Calculated properties

When AuCu3-type YIn3 (biaxial ε∥ = -4.5%, (001) plane) is calculated with GGA-PBE (remark: doubtful), the avg. Fermi velocity vF is 6.357 10⁵ m/s.

Experimentally, MgGeN2 (Pna21) has a band gap of 4.28 eV (film, optical transmittance). We ran r²SCAN on MgGeN2 [No. 160] (biaxial ε∥ = -2.4%, (0001) plane) and found that its calculated Eg (direct) is 0.809 eV.